Computed values

With DFT (r2SCAN), we obtain for AgCo2Cu2 (R-3m) a magnetic moment of 0.7 Bohr magnetons per atom.

When BiFeO3 (perovskite) is measured, the saturation moment per atom is 0.01 μB (in a saturating field, 5 K, weak ferromagnetism of canted antiferromagnet, epitaxial film, SQUID magnetometry). Calculations on BiFeO3 (R3m) with DFT (r2SCAN) yield a magnetic moment of 0.9 Bohr magnetons per atom.

Calculations on BiMgMn (F-43m) with DFT (r2SCAN) yield a magnetic moment of 1.4 Bohr magnetons per atom.

When unstrained Co (hcp, P63/mmc) is measured, the saturation moment per atom is 1.7 μB. With PW91, we obtain for hcp Co (under biaxial strain of +1.6% in the (0001) plane) a magnetic moment of 1.5 Bohr magnetons per atom.

Calculations on a nanosheet of CdCl4Mn with hybrid DFT (HSE06) yield a magnetic moment of 0.8 Bohr magnetons per atom.

Calculations on CoFe4Pt3 (I4/mmm) (under biaxial strain of +1.2% in the (001) plane) with DFT (LDA) yield a magnetic moment of 1.7 Bohr magnetons per atom.

Calculations on CrRe11B4 (Amm2) with DFT-PBE yield a magnetic moment of 0.0 Bohr magnetons per atom.

Calculations on TiYAl2O6 (P-3m1) (+2.25% shear strain between [1-100] and [0001]) with DFT-PBE yield a magnetic moment of 0.1 Bohr magnetons per atom.

With DFT-PBEsol, we obtain for BiO6RuSr2 (Fm-3m) (remark: not the ground state) a magnetic moment of 0.3 Bohr magnetons per atom.

Measurements on FeLiO4P (orthorhombic olivine, Pnma) find a saturation moment per atom of 0.6286 μB (single crystal, in a saturating field, 5 K, pulsed-field magnetization). With PBE+D2, we obtain for FeLiO4P (Fdd2) a magnetic moment of 0.6 Bohr magnetons per atom.

Measurements on Co5La (P6/mmm) find a saturation moment per atom of 1.41 μB (4.2 K, magnetization). Calculations on CaCu5-type Co5La with DFT (r2SCAN) yield a magnetic moment of 1.3 Bohr magnetons per atom.

As measured, MnPtSn (F-43m) has a saturation moment per atom of 1.17 μB (ground state). Calculations on half-Heusler MnPtSn (F-43m) with DFT-PBEsol yield a magnetic moment of 1.2 Bohr magnetons per atom.